Q: What does DFT-r2SCAN give for V$_{3}$Co$_{2}$Ga$_{3}$ (space group P$\bar{6}$2m)?
A: The average DOS within approximately ±0.2 eV of the Fermi level is 0.754 states/eV per atom.

Q: What does DFT-PBEsol give for KRuO$_{3}$ (space group P2$_{1}$/c) ((001)-plane biaxial strain: +1%)?
A: The mean in-plane stress σ$_{∥}$ (positive = tensile) is 0.596 GPa.

Q: What does SOGGA11 give for tetragonal CaTiO$_{3}$ (space group I4/mcm) (+1.5% uniaxial deformation along [110]) (remark: doubtful)?
A: The electron band mass is 0.83 m₀.

Q: What does PET-OMat-S (machine-learned potential) give for Sc$_{4}$SiS$_{4}$ (space group Cc)?
A: The formation energy is -1.4 eV atom⁻¹.

Q: What does SCAN+rVV10 give for ZrTa$_{2}$SnSe$_{8}$ (space group P2/m) (-2% uniaxial deformation along [010])?
A: The theoretical energy gap is 0.0 eV.

Task: estimate the DFT-r2SCAN result for TaP (space group I4$_{1}$md) ((100)-plane biaxial strain: +1.5%).
Answer: cell parameter along the c axis 11.59 Å, theoretical density 10.97 g/cm3, average nearest-neighbor distance ⟨d$_{NN}$⟩ 2.542 Å, shortest P nearest-neighbour distance 2.538 Å, largest P–ligand distance in the first coordination shell 2.554 Å and ε$_{zz}$ (z normal to the (100) plane) -1.182 %
As measured, unstrained TaP (I41md) has a = 3.317, c = 11.33 Å. As measured, unstrained TaP (tetragonal, I41md) has a density of 11.15 g/cm³.

Q: What does AM05 give for AlB2-type NbB$_{2}$ (+1.5% shear, axes [11$\bar{2}$0] and [0001])?
A: The reflectance at 589 nm is 71.65 %, the 589 nm refractive index is 1.997, the optical extinction coefficient at a wavelength of 589 nm is 4.381, the 193 nm refractive index is 2.467 and the optical extinction coefficient at a wavelength of 193 nm is 2.200.

Q: What does DFT-r2SCAN give for MgZrS2 (space group P63/mmc) (on the lattice of MgZrSe2)?
A: The Hill shear modulus is 43.85 GPa, the Hill Young's modulus E$_{H}$ is 104.8 GPa, the C$_{11}$ is 115.6 GPa, the C$_{12}$ is 21.17 GPa and the C$_{13}$ is 25.70 GPa.

Task: estimate the rev-vdW-DF2 result for AuHO (space group P$\bar{1}$).
Answer: average DOS within approximately ±0.2 eV of the Fermi level 0.450 states/eV per atom, Hill shear modulus 19.34 GPa, Hill Young's modulus E$_{H}$ 51.31 GPa and VRH Poisson's ratio 0.327

Task: estimate the DFT-PBEsol result for Nb$_{2}$Mn$_{3}$Pd (space group P6$_{3}$/mmc).
Answer: C$_{33}$ 395.7 GPa, C$_{44}$ 91.52 GPa, VRH Poisson's ratio 0.319, longitudinal wave velocity of the polycrystalline aggregate 6.449 km/s, isotropic aggregate V$_{S}$ 3.322 km/s and Debye characteristic temperature from elastic data 466.2 K

Task: estimate the PET-OMat-S (machine-learned potential) result for PrAlH6 (space group R-3m).
Answer: average volume per atom 9 Å^3/atom

Task: estimate the WC result for Sc$_{3}$CoIn$_{2}$ (space group P4/mmm) (under an applied pressure of 15 GPa).
Answer: average DOS within approximately ±0.2 eV of the Fermi level 0.554 states/eV per atom

Q: What does LDA (VWN) give for MoReTe4 (space group P-6m2)?
A: The average DOS within approximately ±0.2 eV of the Fermi level is 0.582 states/eV per atom.

Q: What does PET-MAD-S 1.6 (machine-learned potential) give for V$_{2}$AlC MAX phase ((11$\bar{2}$0)-plane biaxial strain: -0.8%)?
A: The E$_{strained}$ − E$_{unstrained}$ is 1.801 meV/atom and the mean in-plane stress σ$_{∥}$ (positive = tensile) is -3.112 GPa.

Task: estimate the DFT-r2SCAN result for Zr$_{2}$TiV$_{6}$Mn$_{3}$ (space group Immm) (+0.5% uniaxial deformation along [001]).
Answer: largest V–ligand distance in the first coordination shell 3.173 Å and mean transverse normal strain -0.150 %

Q: What does DFT-r2SCAN give for D019 Ni$_{3}$In?
A: The average DOS within approximately ±0.2 eV of the Fermi level is 0.845 states/eV per atom, the spin polarisation of the electronic states near the Fermi level is -60.40 % and the largest on-site spin moment is 0.323 Bohr magnetons.